At the PBE level, cubic Ti2H3 (space group Pn-3m) shows a volume of 8.4 Å3/atom.
At the r2SCAN+rVV10 level, tetragonal CaIr2As2 (space group P4/nmm) shows a volume of 17.8 Å3/atom.
At the PBE level, hexagonal Y3MnAl3Ge2 (space group P-62m) shows a volume of 19.8 Å3/atom.
According to r2SCAN+rVV10, W2HgAs (space group P4/nmm) has a volume of 18.9 Å3/atom.
At the r2SCAN level, monoclinic Rb3CoS3 (space group C2/m) shows a volume of 31.1 Å3/atom.
According to r2SCAN+rVV10, hexagonal ThPtGe (space group P63/mmc) (treated as non-magnetic) has a volume of 21.6 Å3/atom.
According to r2SCANh, tetragonal Li4TiSe4 (space group I-42m) has a volume of 23.5 Å3/atom.
According to HSEsol, orthorhombic TlMgBr3 (space group Pnma) has a volume of 28.2 Å3/atom.
At the r2SCAN level, trigonal CrRhTe2 (space group P-3m1) shows a volume of 21.5 Å3/atom.
At the PBE level, orthorhombic Ca3CdPb2 (space group Cmmm) shows a volume of 29.8 Å3/atom.
According to r2SCAN, rhombohedral In9Pb2Bi9 (space group R3m) has a volume of 38.9 Å3/atom.
At the PBE level, orthorhombic CsCu3TiS4 (space group Pma2) shows a volume of 25.6 Å3/atom.
At the r2SCAN+rVV10 level, cubic Mg3PCl3 (space group Pm-3m) shows a volume of 20.0 Å3/atom.
According to r2SCAN, tetragonal Gd3Mg (space group I4/mmm) has a volume of 31.5 Å3/atom.
According to r2SCAN, SrHgZn (space group P63/mmc) has a volume of 26.7 Å3/atom.
According to r2SCAN, tetragonal BaPdO2 (space group P4/mmm) has a volume of 15.9 Å3/atom.
At the r2SCAN+U level, Cs2AgFeF6 (space group P4/mmm) shows a volume of 17.9 Å3/atom.
At the r2SCAN+rVV10 level, trigonal V2MoO8 (space group P-3m1) shows a volume of 13.3 Å3/atom. Experimentally, V2MoO8 (Cmm2) has a volume of 13.18 Å³/atom (diffraction).
At the r2SCAN+rVV10 level, monoclinic ordered WTe1.5S0.5 (space group Pm) shows a volume of 24.2 Å3/atom.
At the HSE06 level, orthorhombic potassium tetrafluoroferrate(III) (KFeF4) (space group Pmm2) shows a volume of 15.7 Å3/atom. As measured, KFeF4 (Pmn21) has a volume of 15.11 Å³/atom (diffraction).
According to PBE, hexagonal RbTa2Se4 (space group P-6m2) (treated as non-magnetic) has a volume of 26.9 Å3/atom.
According to r2SCAN, orthorhombic Mn9Al (space group Pmc21) has a volume of 14.6 Å3/atom.
At the r2SCAN level, orthorhombic Rb2GaAlH4 (space group Pmma) shows a volume of 20.6 Å3/atom.
According to r2SCAN, hexagonal Mo3Ru4Pd (space group P-6m2) has a volume of 14.4 Å3/atom.
At the r2SCAN+D4 level, triclinic S3O5F6 (space group P1) shows a volume of 14.6 Å3/atom.
According to HSE06, tetragonal NaSmO2 (space group I41/amd) has a volume of 14.7 Å3/atom.
At the r2SCAN+U level, orthorhombic BeMnO3 (space group Fddd) shows a volume of 8.5 Å3/atom.
According to r2SCAN, tetragonal LaPt3P (space group P4/nmm) has a volume of 18.5 Å3/atom.
According to PBE, monoclinic NaFe2Cl7 (space group P21) has a volume of 36.0 Å3/atom.
At the r2SCAN level, rhombohedral La2CoCrO6 (space group R-3) shows a volume of 11.4 Å3/atom.
At the r2SCAN level, tetragonal Sr3CaFe4O12 (space group P4/mmm) shows a volume of 11.0 Å3/atom.
At the r2SCAN+rVV10 level, tetragonal BaMn2P2 (space group I4/mmm) shows a volume of 20.9 Å3/atom. As measured, it has a volume of 21.29 Å³/atom (diffraction).